half-Heusler ScNiBi (F-43m) by DFT-LDA -> bulk modulus 111 GPa
NiAl (P4/mmm), on the lattice of TiAl by PET-OMat-S (machine-learned potential) -> bulk modulus 35 GPa; vs expt.: unstrained NiAl (Pm-3m): bulk modulus = 166 GPa
Cd3ZnTe4 (P3m1) by DFT (PBE) -> bulk modulus 37 GPa
Au (Fm-3m) by WC -> bulk modulus 173 GPa; vs expt.: bulk modulus = 172.5 GPa (single crystal, 300 K, ultrasonic pulse-echo)
Y2Ga2AlN5 (I-4m2) by PET-OMAD-S (machine-learned potential) -> bulk modulus 148 GPa
TiMo3 (Cmmm) by SevenNet-l3i5 (machine-learned potential) -> bulk modulus 219 GPa
RuMoGe2Si2 (Amm2) by MACE-MPA-0 (machine-learned potential) -> bulk modulus 158 GPa
CaMgZnN2 (P2/c) by DFT (PBE) -> bulk modulus 109 GPa
Y4PSe3 (Pm-3m) by SevenNet-l3i5 (machine-learned potential) -> bulk modulus 84 GPa
2H-silicon by DFT-LDA -> bulk modulus 94 GPa; vs expt.: Si (diamond, Fd-3m): bulk modulus = 98 GPa
CaF2-type cobalt disilicide by DFT (PBEsol) -> bulk modulus 195 GPa; vs expt.: CoSi2 (Fm-3m): bulk modulus = 158 GPa (298 K, 660 A film on Si(100), from fitted C11 and C12, Brillouin scattering)
tin monosulfide (SnS) (Fm-3m), same cell size and shape as SnSe by DFT (PBE) -> bulk modulus 33 GPa; vs expt.: unstrained SnS (Pnma): bulk modulus = 38.68 GPa (polycrystal, 97% dense, ultrasonic speeds)
B1 hafnium carbide by DFT (PBE) -> bulk modulus 251 GPa; vs expt.: bulk modulus = 241 GPa (298 K)
Pd (Fm-3m) by DFT (PBE) -> bulk modulus 169 GPa; vs expt.: bulk modulus = 176 GPa (polycrystal)
Ge2CO6 (C2) by MACE-MPA-0 (machine-learned potential) -> bulk modulus 74 GPa
InGa2PAs2 (P3m1) by PET-OMAD-S (machine-learned potential) -> bulk modulus 63 GPa
TaNbN2 (P-6) by PET-OMAD-S (machine-learned potential) -> bulk modulus 280 GPa
Pb2ZrSnO6 (P4/mmm) by SevenNet-l3i5 (machine-learned potential) -> bulk modulus 150 GPa
YLaSi2O7 (C2) by DFT (PBEsol) -> bulk modulus 128 GPa
fcc nickel by DFT (PBE) -> bulk modulus 200 GPa; vs expt.: bulk modulus = 186 GPa (isothermal)
TaW3C2N2 (Pmm2) by MACE-MPA-0 (machine-learned potential) -> bulk modulus 335 GPa
Mg2CdCaO4 (Cm) by SevenNet-0 (machine-learned potential) -> bulk modulus 86 GPa
Fe3Pt2Ni3 (P4mm) by EAM (force field) -> bulk modulus 184 GPa
Zn7S4Se3 (R3m) by Stillinger-Weber (force field) -> bulk modulus 84 GPa
monoclinic indium monoselenide (C2/m) by PBE+D3(BJ) -> bulk modulus 33 GPa; vs expt.: bulk modulus = 44 GPa (equation-of-state fit)
NbSi6C7 (R3m) by SevenNet-0 (machine-learned potential) -> bulk modulus 205 GPa
Heusler LiAg2In (Fm-3m) by DFT (PBEsol) -> bulk modulus 76 GPa
TiW2NbCo8 (R3m) by MACE-MPA-0 (machine-learned potential) -> bulk modulus 216 GPa
Mg2Zn2S3Se (P3m1) by DFT (PBEsol) -> bulk modulus 64 GPa
ScInN2 (R-3m) by MACE-MPA-0+D3(BJ) (machine-learned potential) -> bulk modulus 182 GPa
HfZrN2 (P-6m2) by PET-OMAD-S (machine-learned potential) -> bulk modulus 236 GPa
CaLaAlO4 (I4mm) by DFT (PBEsol) -> bulk modulus 168 GPa